Simulation summary

When ScPdAg [I4mm] is calculated with HSE06, the theoretical E_gap is 0.00 eV.
We ran PBEsol on YCoAl5 [P4/mmm] (+2% uniaxial strain along [100]) and found that its lowest q = 0 optical phonon frequency ν_opt (minus sign if imaginary) is 151.8 1/cm.
When Ta4Mo5 [P-3m1] is calculated with MACE-MPA-0 (machine-learned potential), the average volume per atom is 16.7 Å^3/atom.
When ScAlF6 [Fm-3m] is calculated with PBEsol, the bulk modulus is 111 GPa.
When Ti3TaGa2C2 [P3m1] is calculated with PET-MAD-S 1.6 (machine-learned potential), the bulk modulus is 142 GPa.
When MgCdZn3S5 [R3m] is calculated with r2SCAN, the density is 3.851 g cm⁻³, the ⟨dNN⟩ is 2.371 Å, the unit-cell edge length a is 3.904 Å, the unit cell dimension c is 48.33 Å and the ⟨dNN⟩ (S site, 4-fold coordination) is 2.402 Å.
We ran r2SCAN on YCuMo2O8 [P-1] and found that its harmonic average of the effective mass of holes over crystal directions is 2.297 mₑ, its isotropic shear modulus μ (Hill approximation) is 45.55 GPa, its Young's modulus (Voigt–Reuss–Hill average) is 116.9 GPa, its Poisson's ratio from the Hill-averaged bulk and shear moduli is 0.283 and its aggregate compressional wave velocity VP is 5.405 km/s.
When InGa4AsSb4 [R3m] is calculated with r2SCAN, the formation energy is -0.23 eV/atom.
When InGa2AlSb4 [R3m] is calculated with r2SCAN (remark: without LO-TO splitting), the top zone-centre optical mode is 319 1/cm.
When Li7TaO6 [R3] (+2.4% uniaxial strain along [0001]) is calculated with AM05, the strain energy is 2.159 meV/atom and the σ (uniaxial, tension positive) is 3.247 GPa.
We ran LMBJ on LaIn2BiS4 [P2/m] and found that its electron effective mass is 0.25 mₑ.
When In2GaBSb2P2 [Pmm2] is calculated with PET-OMAD-S (machine-learned potential), the aggregate compressional wave velocity VP is 4.265 km/s, the isotropic aggregate VS is 2.183 km/s and the Debye characteristic temperature from elastic data is 253.8 K.
When BaTiF6 [Fm-3m] is calculated with r2SCAN (remark: doubtful), the electron effective mass is 5.57 mₑ.
When InGaN2 [R3m] (+2% biaxial strain in the (0001) plane) is calculated with r2SCAN, the relative change in the (0001) interplanar spacing is -1.048 %.
When MgAg2SiS4 [I-42m] is calculated with PBEsol, the directionally averaged long-wavelength refractive index is 2.470.
We ran RPA@r²SCAN on Mg3CdO4 [C2/m] and found that its formation energy is -2.55 eV/atom.
In experiments on unstrained SiC (P63mc), the volume is 10.34 Å³/atom (diffraction). We ran SevenNet-0 (machine-learned potential) on 2H-silicon carbide [P6_3mc] (-3% uniaxial strain along [0001]) and found that its average volume per atom is 10.3 Å^3/atom.
When PtSeO4 [I-4] is calculated with PBEsol, the electron effective mass is 0.68 mₑ.
We ran HSE06 on BeAgVO4 [I-4] and found that its theoretical E_gap is 3.64 eV.
We ran rev-vdW-DF2 on H2InBr5 [P1] and found that its theoretical E_gap is 2.63 eV.
We ran r²SCAN+D3(BJ) on ScPd5Sb [P4/mmm] (on the lattice of ScPd5As) and found that its DOS within ~0.2 eV of EF is 0.163 states/eV per atom.
When SnSi2 [I4_1/amd] (-0.75% biaxial strain in the (001) plane) is calculated with HSE06, the theoretical E_gap is 0.66 eV.
We ran PBEsol+D3 on AuInI4 [I-4] and found that its lowest q = 0 optical phonon frequency ν_opt (minus sign if imaginary) is 27.73 1/cm.
When BiAlO3 [Cm] is calculated with r²SCANh+SOC, the average volume per atom is 11.9 Å^3/atom.